Calculations on In$_{3}$N$_{4}$Sc [Pm$\bar{3}$m] (+1.2% uniaxial strain along [111]) with DFT (LDA) yield a calculated band gap E$_{g}$ of 0.00 eV. Calculations on NaTl [Cmmm] with DFT-PBE yield a calculated band gap E$_{g}$ of 0.00 eV. With GW (G₀W₀@PBE), we obtain for AsSb$_{3}$Se$_{3}$Te$_{3}$ [R3m] (remark: doubtful: the step to a band edge, which was taken from another method's bands, may not hold here) a calculated band gap E$_{g}$ of 0.15 eV. Calculations on Au$_{3}$O$_{2}$Tl [P$\bar{3}$m1] with GW (G₀W₀@LDA) yield a calculated band gap E$_{g}$ of 1.30 eV. In the lab, AlGaO3 (alloy, R-3c) shows a band gap of 6.45 eV (film, XPS energy-loss onset). With HSEsol, we obtain for beta-AlGaO$_{3}$ (-0.8% uniaxial strain along [100]) a calculated band gap E$_{g}$ of 5.18 eV. Calculations on an isolated sheet of gallium selenide with hybrid DFT (HSE06) yield a calculated band gap E$_{g}$ of 2.70 eV. Measurements on NaCl (NaCl type, Fm-3m) at ambient pressure find a band gap of 8.5 eV. Calculations on halite (sodium chloride) (at 2 GPa) with GW (G₀W₀@PBE) yield a calculated band gap E$_{g}$ of 8.41 eV. With DFT-PBE, we obtain for AlIn$_{2}$O$_{6}$Sc [Cm] (-2% uniaxial strain along [100]) a calculated band gap E$_{g}$ of 2.27 eV. In the lab, RuSi (P213) shows a band gap of 0.26 eV (electrical transport). Calculations on ruthenium monosilicide [F$\bar{4}$3m] with DFT-PBE yield a calculated band gap E$_{g}$ of 0.30 eV. Calculations on CdAl2Se2Te2 [C2] (+1.5% biaxial strain in the (001) plane) with LAK yield a calculated band gap E$_{g}$ of 2.30 eV. With PBE+D3(BJ), we obtain for Hf$_{2}$S$_{3}$Se [P$\bar{3}$m1] a calculated band gap E$_{g}$ of 0.48 eV. With HSE06@PBE, we obtain for GaInSSe [P3m1] (+4.5% biaxial strain in the (0001) plane, other dimensions held) (remark: doubtful: a single step from semilocal orbitals may not be sound here) a calculated band gap E$_{g}$ of 0.60 eV. When GaInO3 (β-Ga2O3 type, C2/m) is measured, the band gap is 3.3 eV (approximate). Calculations on GaInO$_{3}$ [R32] with PBE0@PBE yield a calculated band gap E$_{g}$ of 3.95 eV. Calculations on Hg2PI [P3m1] with DFT (LDA) yield a calculated band gap E$_{g}$ of 0.00 eV. With RPBE, we obtain for AlAsBiIn [Pmm2] a calculated band gap E$_{g}$ of 0.00 eV. With DFT-PBEsol, we obtain for CaHfO$_{6}$PbSn [F$\bar{4}$3m] a calculated band gap E$_{g}$ of 3.29 eV. Experimentally, unstrained MoN (P63mc) has a band gap of 0 eV (a metal, no gap). With DFT (LDA), we obtain for delta3-molybdenum mononitride (-0.5% biaxial strain in the (0001) plane) a calculated band gap E$_{g}$ of 0.00 eV. In experiments on unstrained MgBr2 (P-3m1), the band gap is 8.2 eV. Calculations on CdI2-type MgBr2 [P-3m1] (+1% biaxial strain in the (0001) plane, other dimensions held) with HSE06@PBE yield a calculated band gap E$_{g}$ of 5.43 eV. Calculations on Cd$_{2}$SeTe [P3m1] (+1.6% biaxial strain in the (0001) plane) with PBE+D3(BJ) yield a calculated band gap E$_{g}$ of 0.23 eV. Calculations on BAlNP [R3m] (-1% biaxial strain in the (0001) plane) with HSE06@PBE yield a calculated band gap E$_{g}$ of 1.39 eV. Calculations on MoSi$_{6}$W$_{2}$ [C222] (+0.8% uniaxial strain along [100]) with optB86b-vdW yield a calculated band gap E$_{g}$ of 0.00 eV. With PBE+D3(BJ), we obtain for CdMgTe$_{2}$ [R3m] a calculated band gap E$_{g}$ of 1.38 eV. Calculations on Sc2InAlN4 [Pmmm] (+1.5% biaxial strain in the (001) plane) with AM05 yield a calculated band gap E$_{g}$ of 0.85 eV. With DFT-PBEsol, we obtain for S$_{3}$Te$_{2}$Zn$_{5}$ [C2] (+3% uniaxial strain along [010]) a calculated band gap E$_{g}$ of 1.39 eV.